tetragonal double perovskite GaSr$_2$SbO$_6$ by HSE => computed band-gap energy 3.24 eV [experimental value: band gap 3.52 eV (powder, 295 K, diffuse reflectance)]
Ta(110) [Im$\bar{3}$m]/GaSb(110) [F$\bar{4}$3m] interface by r2SCAN+rVV10 (remark: this method failed a lab check: work of separation) => work of separation 2.51 J m-2
I41/amd YVO4(110) on P63mc ZnO(10-10) by r2SCAN+rVV10 with HSE06 band edges => VBM of YVO$_4$ relative to ZnO -1.36 eV, CBM of YVO$_4$ relative to ZnO 0.571 eV
WC-type NbN by r²SCAN => crystallographic density D$_x$ 8.17 g/cm3, energy relative to competing phases 6 meV/atom, cohesive energy E$_c$ 6.94 eV per atom, DOS(E$_F$) 0.08 per eV per atom [experimental value: NbN (NaCl type, Fm-3m): cohesive energy 7.405 eV per atom; NbN (phase not stated): density 8.4 g/cm³ (298 K)]